First-principles data

Within GGA-PBEsol, La in Fm-3m, no. 225 is found to have a cell volume per atom of 34 Å^3/atom. In experiments on La (P63/mmc), the volume is 37.42 Å³/atom (diffraction).

Within r²SCAN+rVV10, a (0001)-oriented Ti6TeS14 surface in R-3, no. 148 is found to have a γ_surf of 0.1 J m-2.

Within GGA-PBEsol, Nb3PtC2 in P63/mmc is found to have a mass density of 10.50 g/cm^3, an E_hull (compound itself excluded from the hull) of 110 meV per atom and a Fermi-level density of states of 0.53 per eV per atom.

Within the study of a defect (r²SCAN, against HSE06's band edges, with one trapped carrier's self-interaction removed), a Sn dopant on an In site in In2(CN2)3 in R-3c, no. 167 is found to have an energy of formation of the defect with the Fermi energy at the gap centre, in the growth limit that favours it of 0.40 eV.

Within r²SCAN, a (3 1 -1)-oriented Ga5GeBiAs3 surface in Cm, no. 8 is found to have a γ_surf of 0.7 J m-2.

Within r²SCAN, ordered In0.5Ga0.5O in R-3m, no. 166 is found to have a cell volume per atom of 13 Å^3/atom.

Na2MgSiTe4 in I-4 was studied in r²SCAN+rVV10, where its mass density equals 3.80 g/cm^3, its E_hull (compound itself excluded from the hull) equals 64 meV per atom and its cohesive energy equals 3.07 eV atom⁻¹.

Within r²SCAN, a (1 1 0)-oriented Ca3Ni3Bi4 surface in I-43d, no. 220 is found to have a r2SCAN molecular adsorption energy of CH4 of -0.22 eV.

Within r²SCAN, an interstitial H atom in Ni7Be5 in P-3m1, no. 164 is found to have a H–host binding energy for a single guest atom of -0.54 eV, a V(host + one H atom) − V(host) of 3.0 Å³ and a change in total magnetic moment of the cell on adding one H atom of 0.00 μB.

Al12O17 in P63/mmc, no. 194 was studied in r²SCAN, where its total magnetic moment per atom equals 0.0 μB per atom.

Within r²SCAN+U, the (211) surface of MnTi4O10 in I41/a (on: cation) is found to have an energy of adsorption of H2O at a metal or metalloid ion site of -1.03 eV, an energy of adsorption of NH3 at a metal or metalloid ion site of -1.51 eV and a H2O adsorption energy minus NH3 adsorption energy on a metal/metalloid cation of 0.48 eV.

Within r²SCAN+rVV10, Cs2PtTe2 in Cmmm, no. 65 is found to have an enthalpy of formation of -1.0 eV atom⁻¹.

Within r²SCAN, an interstitial O atom in Zr2Sn in Pnma, no. 62 is found to have an O–host binding energy for a single guest atom of 4.65 eV, a V(host + one O atom) − V(host) of 7.1 Å³ and a change in total magnetic moment of the cell on adding one O atom of -0.67 μB.

a (1 1 2)-oriented ThPtSi surface in I41md, no. 109 was studied in r²SCAN (remark: on the Pt side of (112), nearest to Pt and Th), where its r2SCAN dissociative adsorption energy of CH4 (adjacent fragments) equals 0.28 eV.

Within HSE, TlGa9(OH)10F20 in P-1 is found to have a calculated electronic band gap of 5.0 eV.

CoPdSn2Te2 in P21/c, no. 14 was studied in LDA, where its total magnetic moment per atom equals 0.0 μB per atom.

Within r²SCAN, SrLaPt6P2 in P-4m2, no. 115 is found to have a shear modulus of 57 GPa and a modulus of elasticity of 152 GPa.

Within the study of a defect (r²SCAN, against HSE06's band edges), a Sb dopant on a S site in CaZnS2 in P63mc, no. 186 is found to have an energy of formation of the defect with the Fermi energy at the gap centre, in the growth limit that favours it of 0.99 eV.

B4As3P in P63mc, no. 186 was studied in HSE, where its calculated electronic band gap equals 1.6 eV.

A dilute Cu dopant in TiTaB2 in Cmcm, no. 63 was studied in r²SCAN, where its ΔH_sol(Cu) equals 1.55 eV, its dissolution energy of copper at saturation equals 1.81 eV, its volume change per Cu solute atom equals 8.4 Å³ and its solution enthalpy difference (at saturation minus from the element) equals 0.26 eV.

LiCu5Pt6O12 in P2/m was studied in r²SCAN, where its enthalpy of formation equals -0.8 eV atom⁻¹.

wurtzite-derived ZnSiN2 was studied in r²SCAN+rVV10, where its shear modulus equals 127 GPa and its modulus of elasticity equals 320 GPa.

SrScC3 in C2/m was studied in r²SCAN+rVV10, where its shear modulus equals 35 GPa and its modulus of elasticity equals 89 GPa.

Within band alignment in G0W0 (on r²SCAN's bands), a (0001)-oriented Y2Sc2O4(OH)2Se surface in R-3m, no. 166 is found to have an ionization energy (G0W0) of 2.38 eV and an electron affinity from one-shot GW of -0.87 eV.